Ni₄CuAgIn₆ in P2/m, #10 | r2SCAN | shortest In–neighbor distance in the first coordination shell 2.629 angstrom | longest In bond length in the first coordination shell 3.208 angstrom
C₁₂H₆Se₆ in C2/c, #15, pressurized to 2 GPa | rVV10 | min. optical phonon freq. at Γ (imag. as negative) 44.37 1/cm
YSi₂ in P6/mmm, #191 | SevenNet-l3i5 (machine-learned potential) | V/N 19.3 Å^3/atom [expt.: volume 17.71 Å³/atom (diffraction)]
In₂Al₃P₅ in R3m, #160 | r2SCAN | V/N 22.5 Å^3/atom
AuCuO₂ in R3̄m, #166 | PBEsol | V/N 14.0 Å^3/atom
K₄Au₂PBi in Amm2, #38 | HSE06 | longest K bond length in the first coordination shell 4.194 angstrom
ZnHfO₃ in R3c, #161 | vdW-DF | electron effective mass 0.40 m0
CrF₆ in R3̄, #148, biaxial ε_∥ = -0.75%, (112̄0) plane | r²SCAN+rVV10 (remark: doubtful: two programs disagree under rev-vdW-DF2) | lattice parameter c 12.78 angstrom
Pt₄AsN₇ in R3, #146 | HSE06 | calculated bandgap energy 0.88 eV
Sr₂TeI₂ in R3̄m, #166 | DD-PBE0 | calculated bandgap energy 4.22 eV
CaLaSe2 in P4/mmm, -0.75% biaxial strain in the (001) plane | LDA | V/N 25.6 Å^3/atom
BaZrSn₂O₇ in C2, #5 | DSH | calculated bandgap energy 5.53 eV
W4S6TeSe in Pm | rev-vdW-DF2 | V/N 19.2 Å^3/atom
Ni₈Bi₂P in Immm, #71 | PET-OMat-S (machine-learned potential) | min. optical phonon freq. at Γ (imag. as negative) 61.63 1/cm
CrC₂ in P6/mmm, #191 | PBEsol (remark: not the ground state) | V/N 7.7 Å^3/atom
Sn₂Cd₃S₃Se₂ in R3m, #160 | r2SCAN | directionally averaged hole effective mass (harmonic mean) 1.360 m0
W₂VS₃Se₃ in Cm, #8, biaxial ε_∥ = +3%, (100) plane | PBEsol+DMFT | largest screened d-shell local moment in the paramagnetic phase 0.352 Bohr magnetons | largest instantaneous d-electron local moment 1.825 Bohr magnetons | ratio of the quasiparticle effective mass to the band mass 1.234
Hf3Zr2TaN6 in P3m1 | PET-OMAD-S (machine-learned potential) (remark: without LO-TO splitting) | maximum zone-center phonon frequency (no LO-TO splitting) 645 1/cm
wurtzite-derived Mg₂PN₃, biaxial ε_∥ = -1.2%, (100) plane | SCAN | electron effective mass 0.41 m0
ZrHfGaC in P3m1, #156, same cell size and shape as ZrNbGaC | PBEsol | density of states within about 0.4 eV of the Fermi energy 0.390 states/eV per atom
MgCd2Zn3S6 in P3m1, +1% biaxial strain in the (11-20) plane | TM | calculated bandgap energy 1.51 eV
Ta4N5 in I4/m | r²SCAN+rVV10 | density of states within about 0.2 eV of the Fermi energy 0.163 states/eV per atom
Ni₄Cu₃ in I4/mmm, #139, biaxial ε_∥ = -1.5%, (001) plane | r2SCAN | density of states within about 0.2 eV of the Fermi energy 0.909 states/eV per atom | spin polarisation in the vicinity of the Fermi level -63.47 % | max. atomic spin moment m_s 0.631 Bohr magnetons | strain energy 3.153 meV per atom | mean in-plane stress σ_∥ (positive = tensile) -3.403 GPa
Fe₂Co₉Pd in P3m1, #156, uniaxially strained by +2% along [0001] | PBEsol | cell length a 2.489 angstrom | lattice parameter c 24.74 angstrom | crystallographic density D_x 9.366 g/cm^3 | mean NN distance 2.455 angstrom | shortest Pd–neighbor distance in the first coordination shell 2.489 angstrom | longest Pd bond length in the first coordination shell 2.694 angstrom